Computed values

## LaYO3 [R3c]
MACE-MPA-0 (machine-learned potential) results
remark: without LO-TO splitting
highest phonon wavenumber at q = 0 (without LO–TO splitting): 562 cm⁻¹

## Bi2Te2Se [R-3m], -3% biaxial strain in the (0001) plane
PBE+D3(BJ) results
remark: without LO-TO splitting
highest phonon wavenumber at q = 0 (without LO–TO splitting): 158 cm⁻¹
experimental value: unstrained Bi2Te2Se (ordered tetradymite, quintuple layers Te-Bi-Se-Bi-Te, R-3m): highest zone-centre phonon = 154.6 cm⁻¹ (single crystal, 10 K, Raman scattering)

## CdI2, ultrathin sheet, +1% biaxial strain in its plane
DFT-PBEsol results
remark: without LO-TO splitting
highest phonon wavenumber at q = 0 (without LO–TO splitting): 144 cm⁻¹

## 2H graphite (C), -1% biaxial strain in the (0001) plane
rev-vdW-DF2 results
remark: without LO-TO splitting
highest phonon wavenumber at q = 0 (without LO–TO splitting): 1625 cm⁻¹
experimental value: unstrained C (hexagonal graphite, P63/mmc): highest zone-centre phonon = 1588 cm⁻¹ (infrared spectroscopy)

## SbGaNAs [Pmm2]
PBE+D3(BJ) results
remark: without LO-TO splitting
highest phonon wavenumber at q = 0 (without LO–TO splitting): 433 cm⁻¹

## FeSe, sheet, +1.5% biaxial strain in its plane
DFT-PBE results
remark: doubtful; without LO-TO splitting
highest phonon wavenumber at q = 0 (without LO–TO splitting): 319 cm⁻¹

## ScAgF4 [R-3m]
SevenNet-0 (machine-learned potential) results
remark: without LO-TO splitting
highest phonon wavenumber at q = 0 (without LO–TO splitting): 447 cm⁻¹

## GeSi2 [Imm2], +1.6% biaxial strain in the (001) plane, other dimensions held
PET-OMAD-S (machine-learned potential) results
remark: without LO-TO splitting
highest phonon wavenumber at q = 0 (without LO–TO splitting): 458 cm⁻¹

## HfSnSe4 [Imma], on the lattice of HfSnS4
DFT-r2SCAN results
remark: without LO-TO splitting
highest phonon wavenumber at q = 0 (without LO–TO splitting): 250 cm⁻¹

## BN, ultrathin sheet
PET-OMat-S+D3(BJ) (machine-learned potential) results
remark: without LO-TO splitting
highest phonon wavenumber at q = 0 (without LO–TO splitting): 1345 cm⁻¹

## Cu4GaAsO8 [I-4m2]
PET-OMat-S (machine-learned potential) results
remark: without LO-TO splitting
highest phonon wavenumber at q = 0 (without LO–TO splitting): 688 cm⁻¹

## CdPbO2 [P4mm]
rVV10 results
remark: without LO-TO splitting
highest phonon wavenumber at q = 0 (without LO–TO splitting): 487 cm⁻¹

## antifluorite Li2Te
RPBE+D3 results
remark: without LO-TO splitting
highest phonon wavenumber at q = 0 (without LO–TO splitting): 303 cm⁻¹

## Al5N4As [I-4]
DFT-r2SCAN results
remark: without LO-TO splitting
highest phonon wavenumber at q = 0 (without LO–TO splitting): 674 cm⁻¹

## CoAgSi2 [Pmn2_1]
MACE-MPA-0 (machine-learned potential) results
remark: without LO-TO splitting
highest phonon wavenumber at q = 0 (without LO–TO splitting): 346 cm⁻¹

## GeSi5 [I-4m2], -1.5% biaxial strain in the (110) plane
PET-MAD-S 1.6 (machine-learned potential) results
remark: without LO-TO splitting
highest phonon wavenumber at q = 0 (without LO–TO splitting): 509 cm⁻¹